First-principles data

MnAlTe4 (space group P2/m) by r2SCAN+rVV10 => largest spin moment within a sphere 3.50 μB
CaWF5 (space group C2/c) by r2SCAN+U => largest spin moment within a sphere 1.46 μB, mean spin splitting in the top 1 eV of filled states 0.011 eV, mean spin splitting in the bottom 1 eV of empty states 0.018 eV, best other order less best altermagnet 0.0 meV per magnetic atom
FePd5As (space group P4/mmm) by r2SCAN meta-GGA => largest spin moment within a sphere 3.66 μB
Cu2MnGeTe2S2 (space group Fmm2) by r2SCAN meta-GGA => largest spin moment within a sphere 4.16 μB
CrPt9Al2 (space group P4/mmm) by r2SCAN meta-GGA => largest spin moment within a sphere 3.14 μB
Ag2(O2)F3 (space group P-1) by r2SCAN meta-GGA => largest spin moment within a sphere 0.47 μB
V2CuGa (space group Pmmm) by r2SCAN meta-GGA => largest spin moment within a sphere 1.39 μB
La2Fe2O3S2 (space group I4/mmm) by r2SCAN meta-GGA => largest spin moment within a sphere 3.22 μB, best other order less best altermagnet -47 meV per magnetic atom; vs experiment: ordered moment 3.3 μB (anti-Sr2MnO2Mn2Sb2 type, tetragonal, for Fe, 1.8 K, neutron powder diffraction)
Sr2MnTaO6 (space group C2/m) by r2SCAN+U => largest spin moment within a sphere 3.31 μB
Ce2Co3Si5 (space group Ibam) by r2SCAN meta-GGA => largest spin moment within a sphere 0.79 μB
CsPdNpTe3 (space group P21/m) by r2SCAN+rVV10 => largest spin moment within a sphere 3.53 μB
FeAsSe (space group Pmn21) by r2SCAN meta-GGA => largest spin moment within a sphere 1.16 μB, mean spin splitting in the top 1 eV of filled states 0.074 eV, mean spin splitting in the bottom 1 eV of empty states 0.078 eV, largest spin polarisation of a current 8 %, best other order less best altermagnet 4.9 meV per magnetic atom
MnRh4 (space group I4/m) by r2SCAN meta-GGA => largest spin moment within a sphere 3.74 μB
Hf4CoRh3 (space group I4/mmm) by r2SCAN meta-GGA => largest spin moment within a sphere 1.62 μB
Ra2YPuO6 (space group Fm-3m) by r2SCAN+U => largest spin moment within a sphere 2.77 μB
Gd2B5 (space group P21/c) by r2SCAN meta-GGA => largest spin moment within a sphere 7.03 μB, best other order less best altermagnet -14 meV per magnetic atom